Simulation summary

| compound | symmetry | system | functional | remark | result | observed |
|---|---|---|---|---|---|---|
| Si5GeN8 | Cc, No. 9 | - | GFN1-xTB (tight binding) | - | calculated minimum direct band gap 4.144 eV | - |
| MoCrS4 | P-6m2 | +1.2% biaxial strain in the (0001) plane | GW (G0W0@PBE) | - | calculated electronic band gap 0.73 eV | - |
| K2TaAsO6 | Fm-3m | - | DFT (PBEsol) | doubtful: it includes the strain energy of another functional's geometry | formation energy from the elements -2.08 eV/atom | - |
| NbTaC | P3m1, No. 156 | - | DFT (PBE) | doubtful | average electron speed at the Fermi level 3.140 10⁵ m/s | - |
| Pb2SeTe | R-3m, No. 166 | +1% biaxial strain in the (0001) plane | revPBE | - | calculated electronic band gap 0.65 eV | unstrained PbSe0.5Te0.5 (alloy, Fm-3m): band gap = 0.3 eV (300 K, optical gap) |
| In3Al2BN6 | Cm | - | DFT (PBEsol) | - | ⟨dNN⟩ (In site, 4-fold coordination) 2.105 Å | - |
| PtSnS2Se2 | P3m1, No. 156 | - | rev-vdW-DF2 | - | a-axis lattice constant 3.710 Å; c lattice constant 11.35 Å; D_calc 6.574 g/cm3; ⟨dNN⟩ 2.551 Å | - |
| CeNi4Cd | F-43m | -0.75% uniaxial strain along [001] | PET-OMat-S (machine-learned potential) | - | strain energy 0.272 meV atom⁻¹; uniaxial tensile stress (negative in compression) -0.791 GPa | - |
| NiPdFe2 | P3m1, No. 156 | at 10 GPa | DFT (PBEsol) | doubtful: a reported test of magnetic order or of stability may not show what is said of it | net spin moment 1.53 μB per atom | - |
| Zn2HgCdS4 | P3m1, No. 156 | -1.2% biaxial strain in the (0001) plane | DFT (PBEsol) | - | strain perpendicular to the (0001) plane 0.895 % | - |
| ZrRbCsI6 | F-43m, No. 216 | - | DFT (PBEsol) | - | polycrystalline shear modulus in the Voigt-Reuss-Hill approximation 5.78 GPa; VRH-averaged elastic modulus E 14.83 GPa; C11 16.46 GPa; C12 8.86 GPa; C44 7.65 GPa | - |
| tetragonal zirconium oxide | - | +4.5% shear strain between [001] and [100] | rigid-ion Morse (force field) | doubtful: this method may have relaxed the cell to another structure than the given one | lowest q = 0 optical phonon frequency ν_opt (minus sign if imaginary) 177.3 cm⁻¹ | - |
| SnGeSi2O8 | Immm | at 9 GPa | DFT (PBEsol) | - | me* 0.33 m₀ | - |
| AsSbSe2Te | - | ultrathin sheet | PBE+D3(BJ) | - | EA 4.80 eV | - |
| Bi3Co10Ca2 | R3m, No. 160 | - | DFT (PBE) | - | average volume per atom 15.8 Å³ per atom | - |
| C54 titanium disilicide | Fddd, No. 70 | -1.5% uniaxial strain along [100] | MACE-MPA-0 (machine-learned potential) | - | average volume per atom 13.9 Å³ per atom | unstrained TiSi2 (Fddd): volume = 14.14 Å³/atom (diffraction) |
| Mo2ZrHfSi2 | Pmc2_1, No. 26 | - | DFT-LDA | - | D(E) averaged from about 0.4 eV below to about 0.4 eV above EF 0.480 states/eV per atom | - |
| Pd2CoRh | C2/m, No. 12 | - | DFT (PBEsol) | - | average volume per atom 13.5 Å³ per atom | - |
| Zr3N2O3 | Cmc21 | +1% biaxial strain in the (100) plane | DFT (PBEsol) | - | strain energy 2.266 meV atom⁻¹; mean in-plane stress (negative in compression) 2.721 GPa | - |
| HfCoGe2Si2 | R3m | - | DFT (PBE) | - | a-axis lattice constant 3.749 Å; c lattice constant 24.26 Å; D_calc 7.404 g/cm3; ⟨dNN⟩ 2.407 Å; min. Si–1NN distance 2.239 Å; distance from Si to its farthest first-shell neighbor 2.725 Å | - |
| Al3InN4 | Cm, No. 8 | - | LAK | - | me* 0.28 m₀ | - |
| Cd2Au3 | C2/m, No. 12 | - | DFT (PBEsol) | - | a-axis lattice constant 9.143 Å; lattice parameter b 4.146 Å; c lattice constant 6.490 Å; D_calc 15.11 g/cm3; ⟨dNN⟩ 2.879 Å; β (conventional cell) 133.2 deg | - |
| PbNa | Pm-3m, No. 221 | - | DFT (PBE) | doubtful: it includes the strain energy of another functional's geometry | total-energy difference E − E_P4/mmm 8.65 meV atom⁻¹ | - |
| HgRbCl3 | Pm-3m, No. 221 | - | TPSS | doubtful: it includes the strain energy of another functional's geometry | formation energy from the elements -1.16 eV/atom | - |
| SnTiBa2O6 | P4/mmm, No. 123 | at 3 GPa | PBE0 | - | calculated minimum direct band gap 4.244 eV | - |
| rhombohedral perovskite potassium niobium oxide | - | - | PW91 | - | calculated minimum direct band gap 3.032 eV | - |
| wurtzite indium(III) nitride | P6_3mc, No. 186 | - | DFT (PBE) | - | a-axis lattice constant 3.584 Å; c lattice constant 5.795 Å; D_calc 6.638 g/cm3; ⟨dNN⟩ 2.185 Å; shortest distance between indium and a neighbouring atom 2.185 Å | a = 3.533, c = 5.693 Å (300 K), density = 6810 kg/m³ (wurtzite, 300 K) |
| Mg2TiSiO6 | R3 | +3% uniaxial strain along [0001], other dimensions held | rigid-ion Morse (force field) | - | lowest q = 0 optical phonon frequency ν_opt (minus sign if imaginary) 174.6 cm⁻¹ | - |
| HfPbLa2O6 | R-3, No. 148 | - | DFT (PBEsol) | - | hole effective mass (harmonic mean over directions) 0.900 m₀; polycrystalline shear modulus in the Voigt-Reuss-Hill approximation 45.57 GPa; VRH-averaged elastic modulus E 118.3 GPa; C11 211.2 GPa; C12 111.3 GPa | - |
| AgLiKI3 | Pmm2, No. 25 | - | SCAN | doubtful: it includes the strain energy of another functional's geometry | formation energy from the elements -1.20 eV/atom | - |
| VWSe2Te2 | P3m1, No. 156 | - | DFT (r2SCAN) | - | D(E) averaged from about 0.4 eV below to about 0.4 eV above EF 0.228 states/eV per atom; spin polarization around the Fermi energy 2.87 %; largest atomic spin magnetic moment 1.073 μB | - |
| CaCdF4 | R-3m | +1.5% biaxial strain in the (10-10) plane | GLLB-SC | - | calculated electronic band gap 7.70 eV | - |